Simulation summary

We ran rVV10 on C6BrI2N3O6 (space group C2) (remark: without LO-TO splitting) and found that its highest optical phonon frequency at Γ is 1495 cm-1.

In experiments on COS (R3m), the highest zone-centre phonon is 2004 cm⁻¹ (film, 65 K, infrared transmission at normal incidence). We ran LDA on COS (space group R3m, No. 160) (under an applied pressure of 2 GPa) (remark: without LO-TO splitting) and found that its highest optical phonon frequency at Γ is 2029 cm-1.

We ran BEEF-vdW on C2N2Nb3W (space group P3m1, No. 156) (remark: without LO-TO splitting) and found that its highest optical phonon frequency at Γ is 700 cm-1.

When Sc3IrO (space group R-3c) is calculated with SevenNet-0 (machine-learned potential) (remark: without LO-TO splitting), the highest optical phonon frequency at Γ is 368 cm-1.

We ran AM05 on Al2CoNi (space group Fm-3m, No. 225) (remark: without LO-TO splitting) and found that its highest optical phonon frequency at Γ is 367 cm-1.

We ran PBEsol on TaRhCu2Ni2 (space group Imm2) (remark: without LO-TO splitting) and found that its highest optical phonon frequency at Γ is 425 cm-1.

When BRh4Sc2Zn2 (space group I4/mmm, No. 139) is calculated with PBEsol (remark: without LO-TO splitting), the highest optical phonon frequency at Γ is 625 cm-1.

When F8IO2Sb (space group P21/c, No. 14) is calculated with HSE06+D3(BJ) (remark: without LO-TO splitting), the highest optical phonon frequency at Γ is 882 cm-1.

We ran SevenNet-0 (machine-learned potential) on AsHfMg2O6 (space group R3, No. 146) (remark: without LO-TO splitting) and found that its highest optical phonon frequency at Γ is 712 cm-1.

We ran r²SCAN+D3(BJ) on C6H3F3 (space group C2/c, No. 15) (under an applied pressure of 1.5 GPa) (remark: without LO-TO splitting) and found that its highest optical phonon frequency at Γ is 3263 cm-1.

When USbTe (space group I4/mmm) is calculated with PBEsol (remark: without LO-TO splitting), the highest optical phonon frequency at Γ is 168 cm-1.

When CePtPO (space group P4/nmm) is calculated with SevenNet-0 (machine-learned potential) (remark: without LO-TO splitting), the highest optical phonon frequency at Γ is 396 cm-1.